Simulation summary

DFT (r2SCAN) predicts that Rb2PbHfSe4 (P2/m) has a S-wave velocity of the polycrystalline material of 1.968 km s⁻¹ and a Debye characteristic temperature from elastic data of 208.2 K.

DFT (LDA) gives CsCdP3O6 (R3) a hole effective mass (harmonic mean over directions) of 1.077 m_0.

DFT-PBEsol gives CuSSbSi (#160) a median photon energy hν for optical transitions of 3.306 eV.

DFT (r2SCAN) gives AlPd$_2$SrZn (#119) (remark: doubtful: the k-mesh, or the interpolation on it, may be too coarse) a unit cell dimension a of 4.217 Å and a c lattice constant of 11.24 Å.

DFT (r2SCAN) gives CaCrF6 (R-3) (remark: doubtful: two programs disagree under PBEsol) a unit cell dimension a of 5.279 Å and a c lattice constant of 14.23 Å. As measured, it has a = 5.336, c = 14.153 Å.

DFT (LDA) predicts that Fe$_{13}$Sn$_3$ (#221) has a calculated E$_g$ of 0.00 eV.

HISS gives GdGePt$_3$ (#99) (in the ScPt$_3$Ge lattice) a net magnetic moment μ of 1.44 Bohr magnetons per atom.

r²SCAN+D4 gives thionyl dichloride (#11) (remark: doubtful) a CBM effective mass of 2.46 m_0.

DFT-PBEsol predicts that Cr2PtB2 (Immm) (remark: not the ground state; doubtful) has a volume of 9.9 Å^3/atom.

DFT-PBEsol predicts that In3GaAs3P (Cm) has a volume of 26.0 Å^3/atom.

PBEsol+DMFT predicts that B$_4$CrV (#51) has a maximum PM-phase persistent d-shell moment of 1.085 μ_B, a largest instantaneous d-shell magnetic moment of 2.148 μ_B and a quasiparticle mass enhancement 1/Z of 2.323.

SevenNet-0 (machine-learned potential) gives Bi$_2$ErLi$_3$ (#164) an isotropic shear modulus μ (Hill approximation) of 16.52 GPa, an aggregate Young's modulus Y (VRH) of 43.92 GPa, a second-order elastic constant C$_{11}$ of 73.24 GPa, a second-order elastic constant C$_{12}$ of 32.86 GPa, a second-order elastic constant C$_{13}$ of 28.83 GPa and a second-order elastic constant C$_{33}$ of 60.05 GPa.